Calculations on Ga substituting for Mg (next to 3 S and 1 Te) in MgZn3S2Te2 (P3m1) (1 in 6) with r²SCAN+D3(BJ)-ATM yield a computed largest eigenvalue gap in the neighborhood of the Fermi level of 0.465 eV and a computed ε(lowest unoccupied) − ε(highest occupied) of 0.000 eV.
With DFT (r2SCAN), we obtain for double perovskite La₂MgGeO₆ a computed largest eigenvalue gap in the neighborhood of the Fermi level of 4.924 eV and a computed ε(lowest unoccupied) − ε(highest occupied) of 4.924 eV.
With HISS, we obtain for substitutional Rh on the Zn site in cubic ZnS (6.25% Rh) a computed largest eigenvalue gap in the neighborhood of the Fermi level of 2.836 eV, a computed ε(lowest unoccupied) − ε(highest occupied) of 2.836 eV, a total spin moment ms of the cell of 3 Bohr magnetons and a maximum site-projected spin moment of 1.996 Bohr magnetons. Measurements on undoped ZnS (F-43m) find a band gap of 3.7 eV (295 K, optical transmission).
With DD-RSH-CAM, we obtain for substitutional H on the O site in cubic Sc₂O₃ (1 in 24) a computed largest eigenvalue gap in the neighborhood of the Fermi level of 4.909 eV, a computed ε(lowest unoccupied) − ε(highest occupied) of 2.051 eV, a total spin moment ms of the cell of 1 Bohr magnetons and a maximum site-projected spin moment of 0.134 Bohr magnetons. When undoped Sc2O3 (cubic, Ia-3) is measured, the band gap is 6.0 eV.
With B1WC, we obtain for Fe substituting for Mg (4-fold site) in Mg2Mo3O8 (P63mc) (1 in 4) (remark: doubtful: this method may have relaxed the cell to another structure than the given one) a computed largest eigenvalue gap in the neighborhood of the Fermi level of 0.634 eV, a computed ε(lowest unoccupied) − ε(highest occupied) of 0.594 eV and a maximum site-projected spin moment of 3.832 Bohr magnetons.
With hybrid DFT (HSE06), we obtain for substitutional Bi on the Te site (next to 2 Hf and 1 Pt) in a sheet of PtHf₂Se₄Te₂ (1 in 10) (remark: doubtful: the run may have ended in a false, metastable or unconverged electronic or spin state) a computed largest eigenvalue gap in the neighborhood of the Fermi level of 0.848 eV.
With GW (G₀W₀@HSE06), we obtain for substitutional As on the N site in Cd₂RuC₆N₆ (P3̄1m) (16.7% As) a computed largest eigenvalue gap in the neighborhood of the Fermi level of 4.671 eV and a computed ε(lowest unoccupied) − ε(highest occupied) of 4.671 eV.
Calculations on ordered Na₀.₈Li₀.₂I (R3̄m) with DD-r²SCANH yield a computed largest eigenvalue gap in the neighborhood of the Fermi level of 6.012 eV and a computed ε(lowest unoccupied) − ε(highest occupied) of 6.012 eV.
Calculations on substitutional Si on the O site in AgNCO (Cmcm) (1 in 8) with rVV10 yield a computed largest eigenvalue gap in the neighborhood of the Fermi level of 0.819 eV and a computed ε(lowest unoccupied) − ε(highest occupied) of 0.080 eV. Experimentally, undoped AgNCO (Cmcm) has an optical gap of 4.0 eV (optical).
With hybrid DFT (HSE06), we obtain for Se substituting for Cl (4-fold site) in MgH2OCl2 (Pnma) (6.25% Se) a computed largest eigenvalue gap in the neighborhood of the Fermi level of 3.407 eV, a computed ε(lowest unoccupied) − ε(highest occupied) of 1.756 eV, a total spin moment ms of the cell of 1 Bohr magnetons and a maximum site-projected spin moment of 0.532 Bohr magnetons.
With hybrid DFT (HSE06), we obtain for InGa5Al2Sb8 (P1) a computed largest eigenvalue gap in the neighborhood of the Fermi level of 0.600 eV and a computed ε(lowest unoccupied) − ε(highest occupied) of 0.600 eV.
With SCAN+rVV10, we obtain for Mo substituting for Bi in BaBi2O6 (Fddd) (1 in 8) a computed largest eigenvalue gap in the neighborhood of the Fermi level of 1.312 eV and a computed ε(lowest unoccupied) − ε(highest occupied) of 0.000 eV. Experiment gives undoped BaBi2O6 (P-31m) an optical gap of 1.93 eV (diffuse reflectance).
With AM05, we obtain for substitutional Hg on the Cd site in cadmium zinc selenide Cd₃Zn₄Se₇ (R3) (1 in 6) a computed largest eigenvalue gap in the neighborhood of the Fermi level of 0.752 eV and a computed ε(lowest unoccupied) − ε(highest occupied) of 0.752 eV.
Calculations on a neutral Te vacancy in ordered GaTe₀.₂₅Se₀.₇₅ (Pmn2₁) (32-atom cell) with HSE06+D3(BJ) yield a computed largest eigenvalue gap in the neighborhood of the Fermi level of 0.731 eV and a computed ε(lowest unoccupied) − ε(highest occupied) of 0.731 eV.
With hybrid DFT (HSE06), we obtain for a neutral Si vacancy (site 4 of 6) in Ge₄Si₃ (Cm) (42-atom cell) (remark: doubtful: a label or description may not fit the structure that was computed) a computed largest eigenvalue gap in the neighborhood of the Fermi level of 0.293 eV.
Calculations on a neutral H interstitial in KHBr₂ (P6₃/mmc) (32-atom cell) with hybrid DFT (HSE06) (remark: doubtful: two programs disagree under PBEsol) yield a computed largest eigenvalue gap in the neighborhood of the Fermi level of 3.124 eV, a computed ε(lowest unoccupied) − ε(highest occupied) of 2.023 eV, a total spin moment ms of the cell of 1 Bohr magnetons and a maximum site-projected spin moment of 0.423 Bohr magnetons.